Formula, Space group, System, Method, Mean atomic volume [Å^3/atom], experiment
Al3RuCo2, #123, -, DFT (PBEsol), 12.0, -
In3Al2Sb5, I-4m2, -, r2SCAN+D3(BJ)-ATM, 32.4, -
AlSBr, P3m1, -, rev-vdW-DF2, 21.9, -
PdV, #51, -0.75% uniaxial strain along [100], DFT (r2SCAN), 13.9, -
CrCuSe2, #160, at 15 GPa, hybrid DFT (HSE06), 16.8, CrCuSe2 (R3m) at ambient pressure: volume = 18.89 Å³/atom (diffraction)
Ta2Cu3IrAl2, P4mm, -, DFT (r2SCAN), 14.0, -
Al2TaAsO8, Cmmm, -, AM05, 9.7, -
Na4BrF3, #221, -, SCAN+rVV10, 16.3, -
BiBa4SbO8, #65, -, DFT (r2SCAN), 17.7, -
wurtz-stannite CdAg2SiS4, -, +1.6% biaxial strain in the (010) plane, DFT (PBEsol), 21.8, -
RhCdTlCl6, #149, -0.5% biaxial strain in the (10-10) plane, optB88-vdW, 28.4, -
Hf4PdAl, I422, -, rVV10, 20.3, -
NbS2, R-3m, at 1.5 GPa, GFN1-xTB (tight binding), 15.6, -
Cu3TlO2, #3, -, r2SCAN+rVV10+SOC, 15.6, -
Mn2N, #194, +1.2% biaxial strain in the (0001) plane, vdW-DF-cx, 8.7, -
Al4Ga2Ba, #65, -, DFT (PBEsol), 20.6, -
Ti2NbHfN4, #139, -, DFT (r2SCAN), 10.4, -
RbCdInCl6, P312, -, r2SCAN+D3(BJ)-ATM, 30.9, -
AlNaRbCsH6, #216, -, DFT (PBEsol), 14.6, -
zinc-blende MgTe, -, +0.8% biaxial strain in the (001) plane, DFT-LDA, 32.4, unstrained MgTe (P63mc): volume = 33.00 Å³/atom (diffraction)
SnPb4SeTe4, C2/m, -, GAM, 36.9, -
VZr2N3, #71, -, DFT (PBEsol), 10.9, -
LiLaAg2, R-3m, -, hybrid DFT (HSE06), 23.8, -
In5NP2As2, R3m, -2.4% biaxial strain in the (0001) plane, r2SCAN+SOC, 23.8, -
Ru2Si, #189, -, AM05, 13.2, -
Ba3SrGa4Si4, P-6m2, -2.25% uniaxial strain along [0001], MS-PBEl, 25.9, -
Ca3ZnV2O8, R-3m, -, SOGGA, 12.4, -
CaIr2SiGe, I4mm, -, DFT-LDA, 16.7, -
ZnZr2N, #166, -, mBEEF, 16.0, -
Zn2Hg3SeTe4, #160, -, hybrid DFT (HSE06), 31.6, -
CuMgSr2, #99, -, r2SCAN+SOC, 31.7, -
GaIn3P3Sb, #160, -3% uniaxial strain along [1-100], DFT (r2SCAN), 26.1, -